Simulation summary

Calculations on HgMoO4 (C2/c) (-2.4% biaxial strain in the (100) plane) with r²SCAN yield a b-axis lattice constant of 5.989 Å, a cell length c of 5.015 Å, a mass density of 7.470 g/cc, a mean distance to the closest neighbouring atom of 1.845 Å, a shortest Mo–neighbor distance in the first coordination shell of 1.725 Å and a d_max from Mo to its first coordination shell of 1.926 Å. As measured, HgMoO4 (C2/c) has a = 11.282, b = 6.055, c = 5.154 Å (structure determination, on the paper's own axes).

Calculations on WHfTiO6 (No. 1) with GGA-PBEsol yield a b-axis lattice constant of 5.662 Å, a cell length c of 6.899 Å, a mass density of 4.426 g/cc and a mean distance to the closest neighbouring atom of 1.840 Å.

Calculations on NaLiClI (No. 9) with r²SCAN (remark: doubtful: two programs disagree under PBEsol) yield a b-axis lattice constant of 9.189 Å and a cell length c of 7.122 Å.

With rVV10, we obtain for SeOF2 (No. 1) a b-axis lattice constant of 4.417 Å, a cell length c of 4.852 Å, a mass density of 3.292 g/cc and a mean distance to the closest neighbouring atom of 1.721 Å.

With rVV10, we obtain for HfSnSe2Te2 (No. 12) (+2% biaxial strain in the (100) plane) a b-axis lattice constant of 4.009 Å, a cell length c of 7.455 Å, a mass density of 6.443 g/cc, a mean distance to the closest neighbouring atom of 2.857 Å, a shortest Sn–neighbor distance in the first coordination shell of 2.959 Å and a d_max from Sn to its first coordination shell of 3.035 Å.

With GGA-PBEsol, we obtain for BaO2 (No. 63) a b-axis lattice constant of 7.720 Å, a cell length c of 5.164 Å, a mass density of 4.706 g/cc, a mean distance to the closest neighbouring atom of 1.853 Å and an average nearest-neighbor distance around Ba (CN = 8) of 2.672 Å. Experiment gives BaO2 (tetragonal, I4/mmm) a density of 5.43 g/cm³.

Calculations on W2O2Cl5F (C2/m) with r2SCAN+rVV10 (remark: doubtful: two programs disagree under rVV10) yield a b-axis lattice constant of 13.62 Å.

Calculations on H3BOF4 (P-1) with r2SCAN+D3(BJ) yield a b-axis lattice constant of 5.943 Å, a cell length c of 6.200 Å, a mass density of 2.211 g/cc, a mean distance to the closest neighbouring atom of 1.218 Å, a shortest F–neighbor distance in the first coordination shell of 1.373 Å and a d_max from F to its first coordination shell of 1.611 Å. Measurements on H3BOF4 (P-1) find a = 4.758, b = 6.047, c = 6.352 Å (on the paper's own axes).

Calculations on CuMoO4-III with r²SCAN (remark: not the ground state) yield a b-axis lattice constant of 4.858 Å, a cell length c of 5.874 Å, a mass density of 5.562 g/cc, a mean distance to the closest neighbouring atom of 1.834 Å, a shortest Mo–neighbor distance in the first coordination shell of 1.756 Å and a d_max from Mo to its first coordination shell of 2.321 Å. In the lab, CuMoO4 (P-1) shows a = 4.737, b = 4.872, c = 5.864 Å (crystal structure determination, on the paper's own axes).

Calculations on TlAuI2 (No. 12) (-0.5% uniaxial strain along [001]) with r²SCAN yield a b-axis lattice constant of 6.188 Å, a cell length c of 6.341 Å, a mass density of 6.416 g/cc, a mean distance to the closest neighbouring atom of 2.725 Å, a shortest I–neighbor distance in the first coordination shell of 2.576 Å and a d_max from I to its first coordination shell of 2.576 Å.

With r²SCAN, we obtain for ZrPtZn (No. 63) (remark: doubtful: two programs disagree under PBEsol) a b-axis lattice constant of 9.136 Å.

Calculations on AgBO2 (No. 9) with r²SCAN yield a b-axis lattice constant of 12.30 Å, a cell length c of 4.412 Å, a mass density of 4.374 g/cc, a mean distance to the closest neighbouring atom of 1.544 Å and a cell angle beta (conventional cell) of 99.69 deg.

With r²SCAN, we obtain for Ag3ZrF7 (No. 8) (remark: doubtful: two programs disagree under PBEsol) a b-axis lattice constant of 7.616 Å.

Calculations on CdN6 (No. 5) with HSE (remark: doubtful: two programs disagree under PBEsol) yield a b-axis lattice constant of 5.813 Å.

Calculations on PtAlF6 (No. 12) with r2SCAN+rVV10 (remark: doubtful: two programs disagree under rVV10) yield a b-axis lattice constant of 8.176 Å.

Calculations on PdIn3 (No. 63) with r²SCAN (remark: doubtful: two programs disagree under PBEsol) yield a b-axis lattice constant of 14.18 Å.